Calculated properties

CsSn2F5 [I4/mmm], in the unit cell of CsPb2F5
functional: rev-vdW-DF2
calculated E_gap: 2.92 eV

ScBrI2 [C2/m]
functional: LDA
remark: without LO-TO splitting
highest Γ-point phonon frequency: 268 cm-1

In5GaS8 [I-4], +2% uniaxial strain along [110]
functional: PET-OMAD-S (machine-learned potential)
volume per atom: 23.3 Å^3/atom

HfScB4 [P6/mmm], 1 + 1 superlattice
functional: r²SCAN
ΔEf: -1.01 eV/atom

MgIn2GeN4 [I-42m], -1.5% biaxial strain in the (100) plane, other dimensions held
functional: LDA
E(ε) − E(0): 6.807 meV/atom
mean in-plane stress σ∥ (positive = tensile): -5.350 GPa

ZnReO3 [R-3]
functional: r²SCAN
lowest zone-center optical phonon frequency (negative if imaginary): 161.3 cm-1

ZnRhF6 [R-3]
functional: PBEsol
magnetic moment per atom: 0.12 μB/atom

TiNb2N3 [P63mc]
functional: PBEsol
ΔEf: -1.07 eV/atom

Al2TaC3 [P-3m1], under biaxial strain of -1% in the (10-10) plane
functional: HSE06
calculated E_gap: 0.00 eV

rhombohedral potassium niobium oxide, uniaxial ε_[1-100] = +1.5%, ε⊥ = 0
functional: TASK
calculated E_gap: 3.21 eV

beta-tin
functional: MS0
D(E) averaged from about 0.2 eV below to about 0.2 eV above EF: 0.466 states/eV per atom
average band velocity magnitude at EF: 12.96 10⁵ m/s
unscreened plasma energy averaged over polarisation directions: 9.112 eV
ωp (basal plane): 9.363 eV
intraband plasma energy for polarisation parallel to the c axis: 8.589 eV
directionally averaged resistivity–mean free path product: 8.481 10⁻¹⁶ Ω m²

Ga2AlInAs3Sb [Cm]
functional: GW (G0W0 from HSE06)
calculated E_gap: 1.17 eV

PbTiO3 [P21/m], -3% biaxial strain in the (100) plane
functional: r²SCAN
remark: without LO-TO splitting
highest Γ-point phonon frequency: 815 cm-1
lab value: unstrained PbTiO3 (tetragonal perovskite, P4mm): highest zone-centre phonon = 626.8 cm⁻¹ (ceramic, 300 K, unpolarised Raman)

chalcopyrite copper gallium selenide, under biaxial strain of +0.5% in the (100) plane
functional: PET-OMat-S (machine-learned potential)
remark: without LO-TO splitting
highest Γ-point phonon frequency: 228 cm-1
lab value: unstrained CuGaSe2 (chalcopyrite, I-42d): highest zone-centre phonon = 273 cm⁻¹ (single crystal, E mode, Raman)

cesium bromide [R3m]
functional: r²SCAN
isotropic shear modulus μ (Hill approximation): 4.90 GPa
E_VRH: 12.94 GPa
total energy with respect to the CsCl structure type: 23.24 meV/atom
Poisson's ratio from the Hill-averaged bulk and shear moduli: 0.320
polycrystalline P-wave velocity: 2.259 km s⁻¹
lab value: CsBr (CsCl type, Pm-3m): longitudinal speed of sound = 2.478 km/s (single crystal, 298 K, Hill average of single-crystal constants, ultrasonic pulse); CsBr (cubic, Pm-3m): shear modulus = 8.8 GPa (293 K, polycrystal average from single-crystal data), Young's modulus = 23 GPa (293 K, polycrystal average from single-crystal data); CsBr (phase not stated): Poisson's ratio = 0.256 (polycrystal, 80 K, Hill average computed from single-crystal elastic constants)

AgLaPt [P4/nmm]
functional: rVV10
volume per atom: 23.8 Å^3/atom

MgTlSbCl6 [P312]
functional: rMS-RPBEl
remark: doubtful
hole effective mass mh* harmonically averaged over directions: 3.889 m0

tetragonal silicon disulfide, under biaxial strain of +0.8% in the (110) plane
functional: M06
calculated E_gap: 5.04 eV

Y2NiGa [P4/mmm]
functional: MACE-MPA-0 (machine-learned potential)
isotropic shear modulus μ (Hill approximation): 34.92 GPa
E_VRH: 89.71 GPa
elastic constant C11: 112.6 GPa
elastic constant C12: 43.00 GPa
elastic constant C13: 52.20 GPa
elastic constant C33: 104.8 GPa

K2SrMgP2 [P-4m2]
functional: HSE06
ρ: 2.316 g/cm3
mean distance to the closest neighbouring atom: 3.006 Å
a-axis lattice constant: 4.862 Å
lattice constant c: 7.645 Å
mean distance d_avg of the 4 nearest atoms from the Sr site: 2.866 Å

CsNaK2I4 [P2/m]
functional: HISS
calculated E_gap: 4.94 eV

SiGe9 [I-4m2], uniaxial strain ∥ [110]: +0.8%
functional: r²SCAN
lowest zone-center optical phonon frequency (negative if imaginary): 66.57 cm-1

Ca2ZrTiN4 [P4mm]
functional: r2SCAN+SOC
volume per atom: 14.7 Å^3/atom

Mg2H2O3 [P-3m1], uniaxial strain ∥ [11-20]: -3%
functional: HSE06+D3
volume per atom: 8.2 Å^3/atom